First-principles data

In2Al5N4As3 in R3m
functional: r2SCAN+SOC
volume per atom: 16 Å³ per atom

Ba2Sn3O8 in C2/m
functional: PBEsol
volume per atom: 16 Å³ per atom

CsCl-type cesium hydride
functional: LDA
volume per atom: 24 Å³ per atom
expt.: CsH (Fm-3m): volume 32.40 Å³/atom (diffraction)

WAlO4 in Cmmm, biaxially strained by +2.4% in the (010) plane
functional: HSE06
volume per atom: 10 Å³ per atom
expt.: unstrained WAlO4 (C2/m): volume 9.78 Å³/atom (diffraction)

ordered MgZn0.5Cd0.5TiO4 in Imm2
functional: PBEsol
volume per atom: 11 Å³ per atom

TiCoAgCu in P4mm, at 2 GPa
functional: r²SCAN
volume per atom: 14 Å³ per atom

ordered Hf0.5Zr0.5CoAs in P-4m2
functional: PBEsol
volume per atom: 16 Å³ per atom

RuAsP in Pmn21, biaxially strained by +1% in the (001) plane
functional: BEEF-vdW
volume per atom: 16 Å³ per atom

ordered CdS0.5Se0.5 in I41/amd
functional: LDA
volume per atom: 20 Å³ per atom

CdAlSbSe in R3m
functional: CAM-B3LYP
volume per atom: 29 Å³ per atom

NaAuPbSe2 in P2/c
functional: r²SCAN
volume per atom: 28 Å³ per atom

RbMgAsCl6 in P312
functional: HSE06
volume per atom: 30 Å³ per atom

Ag4Pd4Ge in I4/mmm
functional: GAM
volume per atom: 17 Å³ per atom

zinc-blende lead selenide
functional: PET-OMAD-S (machine-learned potential)
volume per atom: 39 Å³ per atom
expt.: PbSe (Fm-3m): volume 28.67 Å³/atom (298 K, diffraction)

Hf2IrRh in Fm-3m
functional: rMS-RPBEl
volume per atom: 17 Å³ per atom

MgSc2Ni in P4/mmm
functional: HSE06
volume per atom: 20 Å³ per atom

LuBiO2 in R-3m
functional: r2SCAN+D3(BJ)-ATM
volume per atom: 17 Å³ per atom

In2Al2P3As in R3m, -1.5% biaxial strain in the (0001) plane
functional: r²SCAN
volume per atom: 23 Å³ per atom

CsCl-type HfNi
functional: PBEsol
volume per atom: 16 Å³ per atom

zinc-blende GaSb in F-43m, +2% biaxial strain in the (001) plane
functional: PET-OMat-S (machine-learned potential)
volume per atom: 31 Å³ per atom

RbMgTlF4 in I4mm, biaxially strained by +1.2% in the (001) plane
functional: PET-OMat-S (machine-learned potential)
volume per atom: 17 Å³ per atom

famatinite Cu3SbS4 in I-42m, +2% uniaxial deformation along [100]
functional: SevenNet-l3i5 (machine-learned potential)
volume per atom: 20 Å³ per atom
expt.: unstrained Cu3SbS4 (I-42m): volume 19.55 Å³/atom (diffraction)

half-Heusler titanium cobalt antimonide
functional: r²SCAN
volume per atom: 17 Å³ per atom

wurtzite magnesium sulfide
functional: r²SCAN
volume per atom: 23 Å³ per atom
expt.: MgS (Fm-3m): volume 17.61 Å³/atom (diffraction)